DFT results

TiNbCu4 [Amm2]
functional: WC
remark: doubtful: it includes the strain energy of another functional's geometry
ΔHf: 0.03 eV/atom

HfZrN2 [P-6m2]
functional: SevenNet-l3i5 (machine-learned potential)
C44: 118.6 GPa

HfZrWN3 [Imm2], (010) surface, 4.5 Å film
functional: DFT (PBE)
density of states within about 0.2 eV of the Fermi energy: 0.310 states/eV per atom

GaAl4As4Sb [Cm], V_{As}⁰ defect (site 4 of 4), 30-atom cell, from the pure elements
functional: DFT (PBE)
remark: doubtful
defect formation energy: 3.44 eV

(11-20)-oriented CSi3 surface [P3m1], 8.4 Å film
functional: DFT-LDA
CBM depth below vacuum: 4.73 eV

(10-11)-oriented BaCd2P2 surface [P-3m1], 3.4 Å film
functional: DFT (PBE)
calculated electronic band gap: 1.20 eV
measured: bulk BaCd2P2 (P-3m1): band gap = 1.46 eV (powder, photoluminescence)

CuZn, (110) film, about 8 Å thick, with Ni for the outermost Cu
functional: DFT (PBE)
work function φ: 4.66 eV

Bi2Te3 [R-3m], ultrathin sheet, 3 layers
functional: r2SCAN+D4
CBM depth below vacuum: 4.36 eV
measured: Bi2Te3 (R-3m): electron affinity = 5.2 eV

Pt3Ge2 [Cmcm]
functional: DFT (PBEsol)
ΔHf: -0.46 eV/atom

(11-20)-oriented MgCd2ZnO4 surface [P3m1], 6.8 Å film
functional: DFT (PBEsol)
calculated electronic band gap: 0.96 eV

SbNbO4 [Pna2_1], Sn_{Sb} defect, 25% Sn
functional: r2SCAN meta-GGA
calculated max. energy gap near EF: 1.219 eV
calculated HOMO-LUMO gap: 0.654 eV
measured: undoped SbNbO4 (Pna21): band gap = 3.12 eV (powder)

ScGe2SbSe5 [P3m1]
functional: PET-OMAD-S (machine-learned potential)
remark: doubtful: it includes the strain energy of another functional's geometry
ΔHf: -0.63 eV/atom

GeSi2N4 [R3m], Al_{Ge} defect (4-fold site), 1 in 4
functional: PET-OMAD-S (machine-learned potential)
ΔE_sub: -0.92 eV

MoVS4 [Pmma], ultrathin sheet, 1 layer
functional: PBE+D3(BJ)
work function φ: 5.91 eV

InN
functional: DFT-LDA
mean atomic volume: 15.0 Å³ per atom
measured: volume = 15.39 Å³/atom (diffraction)

Ti4ZnSnN2 [P-6m2], neutral N vacancy, 32-atom cell
functional: rev-vdW-DF2
density of states within about 0.4 eV of the Fermi energy: 0.609 states/eV per atom